Simulation summary

Q: What does MACE-MPA-0 (machine-learned potential) give for Ta₂NbSi₆ (space group C222, #21)?
A: The polycrystalline shear modulus in the Voigt-Reuss-Hill approximation is 154.3 GPa and the Hill-averaged Young's modulus is 383.1 GPa.

Task: estimate the MACE-MPA-0 (machine-learned potential) result for ZrCrN₂ (space group P3̄m1, #164) (remark: not the ground state).
Answer: polycrystalline shear modulus in the Voigt-Reuss-Hill approximation 98.23 GPa, Hill-averaged Young's modulus 251.1 GPa, elastic stiffness constant C11 291.6 GPa, elastic stiffness constant C12 61.19 GPa, elastic stiffness constant C13 155.2 GPa and elastic stiffness constant C33 495.7 GPa

Q: What does PET-OMat-S (machine-learned potential) give for PdCoB₂ (space group P2₁/m, #11)?
A: The polycrystalline shear modulus in the Voigt-Reuss-Hill approximation is 76.04 GPa, the Hill-averaged Young's modulus is 205.5 GPa, the polycrystalline Poisson's ratio ν (Hill average) is 0.351, the longitudinal sound speed in the polycrystalline material is 6.278 km s⁻¹, the polycrystalline shear wave velocity is 3.007 km s⁻¹ and the Debye temperature derived from elastic moduli is 479.9 K.

Q: What does SevenNet-0 (machine-learned potential) give for Li2VAlO4 (space group P2/m)?
A: The polycrystalline shear modulus in the Voigt-Reuss-Hill approximation is 33.95 GPa and the Hill-averaged Young's modulus is 91.41 GPa.

Task: estimate the PBE result for Pb₂SnSSe₂ (space group Immm, #71).
Answer: polycrystalline shear modulus in the Voigt-Reuss-Hill approximation 29.11 GPa, Hill-averaged Young's modulus 72.76 GPa, polycrystalline Poisson's ratio ν (Hill average) 0.250, longitudinal sound speed in the polycrystalline material 3.538 km s⁻¹, polycrystalline shear wave velocity 2.043 km s⁻¹ and Debye temperature derived from elastic moduli 220.6 K

As measured, GeO2 (P42/mnm) has a shear modulus of 150.9 GPa (rutile, 293 K, Hill average of single-crystal elastic constants, ultrasonic pulse), a Young's modulus of 378 GPa (tetragonal, isotropic average), a C11 of 337.2 GPa (rutile structure, 298 K), a C12 of 188.2 GPa (rutile structure, 298 K) and a C13 of 187.4 GPa (rutile structure, 298 K).
Task: estimate the PBEsol result for tetragonal germanium oxide.
Answer: polycrystalline shear modulus in the Voigt-Reuss-Hill approximation 133.5 GPa, Hill-averaged Young's modulus 335.7 GPa, elastic stiffness constant C11 296.2 GPa, elastic stiffness constant C12 171.9 GPa and elastic stiffness constant C13 166.9 GPa

Q: What does PET-OMat-S (machine-learned potential) give for Ca2Hg3Ge (space group R-3m)?
A: The polycrystalline shear modulus in the Voigt-Reuss-Hill approximation is 13.86 GPa, the Hill-averaged Young's modulus is 37.98 GPa, the elastic stiffness constant C11 is 73.36 GPa, the elastic stiffness constant C12 is 44.93 GPa, the elastic stiffness constant C13 is 35.18 GPa and the elastic stiffness constant C33 is 64.73 GPa.

Task: estimate the PET-MAD-S 1.6+D3(BJ) (machine-learned potential) result for In₄PAs₂Sb (space group Cm, #8).
Answer: polycrystalline shear modulus in the Voigt-Reuss-Hill approximation 24.35 GPa, Hill-averaged Young's modulus 63.78 GPa, polycrystalline Poisson's ratio ν (Hill average) 0.309, H_V (empirical estimate) 3.678 GPa, longitudinal sound speed in the polycrystalline material 4.008 km s⁻¹ and polycrystalline shear wave velocity 2.105 km s⁻¹

Task: estimate the PET-OMat-S (machine-learned potential) result for TaVO₄ (space group P4̄2₁m, #113).
Answer: polycrystalline shear modulus in the Voigt-Reuss-Hill approximation 87.40 GPa, Hill-averaged Young's modulus 230.2 GPa, elastic stiffness constant C11 277.6 GPa, elastic stiffness constant C12 188.5 GPa, elastic stiffness constant C13 144.4 GPa and elastic stiffness constant C33 377.6 GPa

Q: What does MACE-MPA-0+D3(BJ) (machine-learned potential) give for Cu2ClI (space group P4mm)?
A: The polycrystalline shear modulus in the Voigt-Reuss-Hill approximation is 11.37 GPa, the Hill-averaged Young's modulus is 30.25 GPa, the elastic stiffness constant C11 is 65.73 GPa, the elastic stiffness constant C12 is 16.90 GPa, the elastic stiffness constant C13 is 20.65 GPa and the elastic stiffness constant C33 is 32.88 GPa.

Task: estimate the MACE-MPA-0 (machine-learned potential) result for Ta4FeTe4Se4 (space group F-43m) (remark: not the ground state).
Answer: polycrystalline shear modulus in the Voigt-Reuss-Hill approximation 28.12 GPa, Hill-averaged Young's modulus 74.30 GPa, elastic stiffness constant C11 103.7 GPa, elastic stiffness constant C12 51.92 GPa, elastic stiffness constant C44 29.72 GPa and polycrystalline Poisson's ratio ν (Hill average) 0.321

Task: estimate the PET-OMat-S (machine-learned potential) result for GaAlNP (space group P3m1, #156).
Answer: polycrystalline shear modulus in the Voigt-Reuss-Hill approximation 52.73 GPa, Hill-averaged Young's modulus 134.3 GPa, elastic stiffness constant C11 163.9 GPa, elastic stiffness constant C12 54.79 GPa, elastic stiffness constant C13 56.09 GPa and elastic stiffness constant C33 238.9 GPa

Task: estimate the PET-MAD-S 1.6 (machine-learned potential) result for MgHg3S4 (space group Amm2).
Answer: polycrystalline shear modulus in the Voigt-Reuss-Hill approximation 13.85 GPa and Hill-averaged Young's modulus 38.34 GPa

Q: What does PET-OMAD-S (machine-learned potential) give for WPb₂ (space group P6₂22, #180)?
A: The polycrystalline shear modulus in the Voigt-Reuss-Hill approximation is 39.00 GPa, the Hill-averaged Young's modulus is 104.8 GPa, the elastic stiffness constant C11 is 153.3 GPa, the elastic stiffness constant C12 is 72.89 GPa, the elastic stiffness constant C13 is 91.69 GPa and the elastic stiffness constant C33 is 194.2 GPa.

In experiments on unstrained BaSnO3 (Pm-3m), the shear modulus is 99.9 GPa (polycrystal, 95% dense, ultrasonic pulse-echo), the Young's modulus is 244 GPa (powder, ultrasonic pulse-echo) and the Poisson's ratio is 0.22 (ceramic, 298 K, 95% dense, derived from measured E and G).
Task: estimate the PET-OMat-S (machine-learned potential) result for BaSnO₃ (barium tin oxide) (space group Pm3̄m, #221) (cell parameters taken from BaFeO₃).
Answer: polycrystalline shear modulus in the Voigt-Reuss-Hill approximation 120.1 GPa, Hill-averaged Young's modulus 306.7 GPa, elastic stiffness constant C11 413.1 GPa, elastic stiffness constant C12 137.3 GPa, elastic stiffness constant C44 109.5 GPa and polycrystalline Poisson's ratio ν (Hill average) 0.277

Q: What does MACE-MPA-0+D3(BJ) (machine-learned potential) give for ScGaAl2O6 (space group R3)?
A: The polycrystalline shear modulus in the Voigt-Reuss-Hill approximation is 103.5 GPa, the Hill-averaged Young's modulus is 266.4 GPa, the elastic stiffness constant C11 is 384.8 GPa, the elastic stiffness constant C12 is 167.2 GPa, the elastic stiffness constant C13 is 119.7 GPa and the elastic stiffness constant C33 is 312.4 GPa.

Task: estimate the MACE-MPA-0 (machine-learned potential) result for PbCdS₂ (space group P4/mmm, #123).
Answer: polycrystalline shear modulus in the Voigt-Reuss-Hill approximation 25.41 GPa, Hill-averaged Young's modulus 65.92 GPa, elastic stiffness constant C11 85.07 GPa, elastic stiffness constant C12 44.63 GPa, elastic stiffness constant C13 31.10 GPa and elastic stiffness constant C33 104.4 GPa

When TiO2 (phase not stated) is measured, the Young's modulus is 293 GPa. When TiO2 (rutile, P42/mnm) is measured, the shear modulus is 108.1 GPa (isotropic polycrystalline average) and the longitudinal speed of sound is 9400 m/s (average value). When TiO2 (tetragonal) is measured, the Poisson's ratio is 0.268 (polycrystal, 293 K).
Task: estimate the PBEsol result for anatase titania (space group I4₁/amd, #141).
Answer: polycrystalline shear modulus in the Voigt-Reuss-Hill approximation 58.10 GPa, Hill-averaged Young's modulus 158.2 GPa, energy difference ΔE with respect to the P3121 phase -124.1 meV/atom, polycrystalline Poisson's ratio ν (Hill average) 0.361 and longitudinal sound speed in the polycrystalline material 8.285 km s⁻¹

Task: estimate the MACE-MPA-0 (machine-learned potential) result for Ce2CoAgIn (space group Pmc21).
Answer: polycrystalline shear modulus in the Voigt-Reuss-Hill approximation 21.62 GPa and Hill-averaged Young's modulus 58.45 GPa

Q: What does PBE give for In₂GaAlAs₄ (space group P3m1, #156)?
A: The polycrystalline shear modulus in the Voigt-Reuss-Hill approximation is 29.91 GPa, the Hill-averaged Young's modulus is 75.89 GPa, the elastic stiffness constant C11 is 96.38 GPa, the elastic stiffness constant C12 is 37.32 GPa, the elastic stiffness constant C13 is 26.69 GPa and the elastic stiffness constant C33 is 117.8 GPa.

Q: What does MACE-MPA-0 (machine-learned potential) give for RuCoPtAg (space group Pmmm, #47)?
A: The polycrystalline shear modulus in the Voigt-Reuss-Hill approximation is 81.29 GPa, the Hill-averaged Young's modulus is 213.7 GPa, the polycrystalline Poisson's ratio ν (Hill average) is 0.314, the longitudinal sound speed in the polycrystalline material is 4.763 km s⁻¹, the polycrystalline shear wave velocity is 2.479 km s⁻¹ and the Debye temperature derived from elastic moduli is 338.5 K.

Task: estimate the PET-MAD-S 1.6 (machine-learned potential) result for PbZnSe₂ (space group R3̄m, #166).
Answer: polycrystalline shear modulus in the Voigt-Reuss-Hill approximation 20.98 GPa, Hill-averaged Young's modulus 56.60 GPa, elastic stiffness constant C11 86.33 GPa, elastic stiffness constant C12 53.91 GPa, elastic stiffness constant C13 43.50 GPa and elastic stiffness constant C33 107.3 GPa

Q: What does MACE-MPA-0 (machine-learned potential) give for V3Mn3Sn2 (space group Pm)?
A: The polycrystalline shear modulus in the Voigt-Reuss-Hill approximation is 49.95 GPa and the Hill-averaged Young's modulus is 127.9 GPa.

Q: What does PET-OMat-S (machine-learned potential) give for MgSnN₂ (magnesium tin nitride) (space group P3m1, #156)?
A: The polycrystalline shear modulus in the Voigt-Reuss-Hill approximation is 59.18 GPa, the Hill-averaged Young's modulus is 150.8 GPa, the elastic stiffness constant C11 is 207.2 GPa, the elastic stiffness constant C12 is 82.40 GPa, the elastic stiffness constant C13 is 57.13 GPa and the elastic stiffness constant C33 is 195.4 GPa.

Task: estimate the MACE-MPA-0 (machine-learned potential) result for TaNb₂CN₂ (space group C2/m, #12).
Answer: polycrystalline shear modulus in the Voigt-Reuss-Hill approximation 78.06 GPa, Hill-averaged Young's modulus 217.2 GPa, polycrystalline Poisson's ratio ν (Hill average) 0.391, longitudinal sound speed in the polycrystalline material 6.561 km s⁻¹, polycrystalline shear wave velocity 2.775 km s⁻¹ and Debye temperature derived from elastic moduli 418.7 K

Task: estimate the PET-OMat-S (machine-learned potential) result for SnSi₅ (space group Imm2, #44) (cell parameters taken from GeSi₅).
Answer: polycrystalline shear modulus in the Voigt-Reuss-Hill approximation 48.47 GPa and Hill-averaged Young's modulus 125.8 GPa

Q: What does PET-OMAD-S (machine-learned potential) give for SrHf₅ (space group P2/m, #10)?
A: The polycrystalline shear modulus in the Voigt-Reuss-Hill approximation is 22.80 GPa, the Hill-averaged Young's modulus is 61.11 GPa, the polycrystalline Poisson's ratio ν (Hill average) is 0.340, the longitudinal sound speed in the polycrystalline material is 2.879 km s⁻¹, the polycrystalline shear wave velocity is 1.418 km s⁻¹ and the Debye temperature derived from elastic moduli is 164.5 K.

Task: estimate the PET-MAD-S 1.6 (machine-learned potential) result for Ga3Al3PSb5 (space group P3m1).
Answer: polycrystalline shear modulus in the Voigt-Reuss-Hill approximation 31.93 GPa, Hill-averaged Young's modulus 80.19 GPa, elastic stiffness constant C11 101.0 GPa, elastic stiffness constant C12 34.06 GPa, elastic stiffness constant C13 26.56 GPa and elastic stiffness constant C33 116.6 GPa

Q: What does MACE-MPA-0 (machine-learned potential) give for In2GaAlO6 (space group Cm)?
A: The polycrystalline shear modulus in the Voigt-Reuss-Hill approximation is 40.74 GPa and the Hill-averaged Young's modulus is 107.7 GPa.

Q: What does PET-OMat-S (machine-learned potential) give for CrFePt₂ (space group Pmmm, #47)?
A: The polycrystalline shear modulus in the Voigt-Reuss-Hill approximation is 124.0 GPa, the Hill-averaged Young's modulus is 298.7 GPa and the highest Γ-point phonon frequency of the simulation cell is 260.2 cm-1.

Task: estimate the LDA result for In₂AlSb₃ (space group P3m1, #156).
Answer: polycrystalline shear modulus in the Voigt-Reuss-Hill approximation 25.49 GPa, Hill-averaged Young's modulus 65.30 GPa, elastic stiffness constant C11 87.94 GPa, elastic stiffness constant C12 32.65 GPa and elastic stiffness constant C13 27.78 GPa

Task: estimate the MACE-MPA-0 (machine-learned potential) result for Fe₂CoPt (space group Pmm2, #25) (remark: doubtful: it relaxed to a cell whose proportions differ from the given one's by over 8%).
Answer: polycrystalline shear modulus in the Voigt-Reuss-Hill approximation 64.08 GPa, Hill-averaged Young's modulus 172.9 GPa, polycrystalline Poisson's ratio ν (Hill average) 0.349, longitudinal sound speed in the polycrystalline material 4.845 km s⁻¹, polycrystalline shear wave velocity 2.334 km s⁻¹ and Debye temperature derived from elastic moduli 333.0 K